Calculations on Fe3CuSb4Te4 (Pm) with PBEsol (remark: not the ground state) yield a volume of 27.4 Å³ per atom. Calculations on Ru4TaNb3C6 (P1) with HSE06 yield a volume of 11.7 Å³ per atom. Calculations on Ag4Ga3 (Cm, #8) with r2SCAN yield a volume of 17.1 Å³ per atom. Calculations on BaO2 (Immm, #71) with SevenNet-l3i5 (machine-learned potential) yield a volume of 19.0 Å³ per atom. Experimentally, BaO2 (I4/mmm) has a volume of 16.33 Å³/atom (diffraction). Calculations on PdPtNi2Si4 (Pm, #6) with SevenNet-0 (machine-learned potential) yield a volume of 13.8 Å³ per atom. Calculations on Zr3Sc3Sn2 (Fmmm) with PET-MAD-S 1.6 (machine-learned potential) yield a volume of 22.3 Å³ per atom. With r2SCAN, we obtain for Hf2CoCuGe2 (P3m1, #156) a volume of 15.6 Å³ per atom. With r2SCAN, we obtain for Ta3NbN4O4 (C2, #5) a volume of 13.2 Å³ per atom. Calculations on Fr3CsH4O4 (P1, #1) with PET-MAD-S 1.6 (machine-learned potential) yield a volume of 19.4 Å³ per atom. Calculations on Co2Pd2PtMn4 (C2/m, #12) with MACE-MPA-0 (machine-learned potential) yield a volume of 13.8 Å³ per atom. Calculations on Ir6Fe3Ni5 (Amm2, #38) with r2SCAN (remark: doubtful) yield a volume of 12.6 Å³ per atom. With PBEsol, we obtain for TiTaN (P4/nmm, #129) a volume of 12.4 Å³ per atom. With r2SCAN, we obtain for LiNbSO (C2/m) a volume of 13.2 Å³ per atom. With HSE06, we obtain for SrGeH6 (R-3m, #166) a volume of 10.3 Å³ per atom. Calculations on Y2Pd2In (P4/mbm) with PET-OMAD-S (machine-learned potential) yield a volume of 21.3 Å³ per atom. With PBEsol, we obtain for Ga2AlP3 (C2, #5) a volume of 20.2 Å³ per atom. Calculations on Li4Ta7Nb5O32 (P1) with r2SCAN yield a volume of 11.4 Å³ per atom. Calculations on ScTiRu6B (F-43m, #216) with PET-MAD-S 1.6 (machine-learned potential) yield a volume of 13.8 Å³ per atom. Calculations on Hf2Ti2NiPd (Pmn21) with r²SCAN+rVV10 yield a volume of 17.2 Å³ per atom. Calculations on Fr2SnI4 (I4/mmm, #139) with PBEsol yield a volume of 51.6 Å³ per atom. With PBEsol, we obtain for Ag7Au2Cu6 (R3, #146) a volume of 16.0 Å³ per atom. With r2SCAN, we obtain for Zn3CdAs4O14 (P1, #1) a volume of 12.4 Å³ per atom. Calculations on Fe2CoNi (Pmmm, #47) with EAM (force field) yield a volume of 11.4 Å³ per atom. With r2SCAN, we obtain for NiCo2Ge2 (P-6m2, #187) (remark: not the ground state) a volume of 12.8 Å³ per atom.